compound & space group & case & method & remark & result & measured \\
\hline
Mg$_6$In$_2$N (magnesium indium nitride) & No. 225 & - & r2SCAN & - & resistivity ρ at 300 K 15 μΩ·cm & - \\
BiSBr & P21/m & +1.6% biaxial strain in the (100) plane & evGW@r2SCAN & - & calculated smallest direct gap 3.094 eV & BiSBr (Pnma): smallest direct gap 2.03 eV (film, photothermal deflection spectroscopy) \\
CsMg$_4$P$_2$As & No. 123 & - & PBEsol+D3(BJ) & - & average volume per atom 24 A^3/atom & - \\
Zn₃AsBr₃ & Pm, #6 & - & WC & - & average volume per atom 27 A^3/atom & - \\
C49 TiSi2 & Cmcm & +1.5% uniaxial strain along [001] & HSE06 & without LO-TO splitting & highest optical phonon frequency at Γ 464 1/cm & - \\
intermetallic TiNi$_4$Au & No. 216 & - & HSE06 & - & average volume per atom 12 A^3/atom & - \\
NbRhNi & I4mm & on the lattice of NbRhAu & OFR2 & - & density of electronic states g(E) within roughly 0.2 eV on either side of the Fermi level 0.655 states/eV per atom; mean carrier speed at the Fermi energy 2.993 10⁵ m/s & - \\
LuCo2Ge2 & I4/mmm & -3% uniaxial strain along [001] & HSE06 & - & density of electronic states g(E) within roughly 0.2 eV on either side of the Fermi level 0.225 states/eV per atom; strain energy 9.474 meV per atom; σ$_{uniaxial}$ (tensile > 0) -6.866 GPa & - \\
CsAuHgTe$_2$ (cesium gold mercury telluride) & No. 67 & - & optB88-vdW & - & calculated energy band gap 0.8 eV & - \\
ZrNbCB & No. 123 & - & PBEsol & without LO-TO splitting & highest optical phonon frequency at Γ 619 1/cm & - \\
SrCaAg$_2$P$_2$ (strontium calcium silver phosphide) & No. 164 & - & r2SCAN & doubtful & CBM effective mass 0.98 m₀ & - \\
CsRbV$_2$N$_4$ (cesium rubidium vanadium nitride) & No. 216 & - & PBEsol & - & optical birefringence (extraordinary minus ordinary) 0.000 & - \\
orthorhombic lanthanum yttriate & - & - & r2SCAN & - & ε(0) 40 & LaYO3 (Pnma): static permittivity 29 (film, La2O3 and Y2O3 combined 1:1) \\
CsLiSeO4 & F-43m & - & MN15-L & doubtful & hole conductivity effective mass (directional harmonic mean) 2.753 m₀ & - \\
intermetallic Nb$_8$Ni$_3$Ru & No. 12 & -3% biaxial strain in the (001) plane, other dimensions held & HSE06 & - & density of electronic states g(E) within roughly 0.4 eV on either side of the Fermi level 0.700 states/eV per atom; strain energy 40.86 meV per atom; mean in-plane stress (negative in compression) -14.90 GPa & - \\
SiH$_3$I & No. 31 & - & LDA & without LO-TO splitting & highest optical phonon frequency at Γ 2155 1/cm & - \\
Mg$_3$PI$_3$ & No. 6 & - & vdW-DF2 & - & calculated energy band gap 2.1 eV & - \\
RbNaLiAs (rubidium sodium lithium arsenide) & No. 160 & - & PBEsol & - & ΔH$_f$ -0.4 eV atom⁻¹ & - \\
Cu3Au-type MnNi$_3$ & - & +2% uniaxial strain along [001] & HSE06 & - & magnetic moment 1.5 Bohr magnetons per atom & unstrained Ni0.75Mn0.25 (Pm-3m): saturation moment per atom 1.02 μB (atomically ordered) \\
YAlO$_2$S & No. 99 & - & HISS & doubtful & hole conductivity effective mass (directional harmonic mean) 0.783 m₀ & - \\
HgGaAlTe2SSe & P1 & - & optB86b-vdW & - & hole conductivity effective mass (directional harmonic mean) 0.273 m₀ & - \\
KGaGeBrCl$_5$ & No. 1 & - & PBEsol & doubtful & hole conductivity effective mass (directional harmonic mean) 3.471 m₀ & - \\
BiInO$_2$S & No. 99 & - & LDA & doubtful & CBM effective mass 0.32 m₀ & - \\
Ru3NbN4 & Pm-3m & - & PBEsol & without LO-TO splitting & highest optical phonon frequency at Γ 379 1/cm & - \\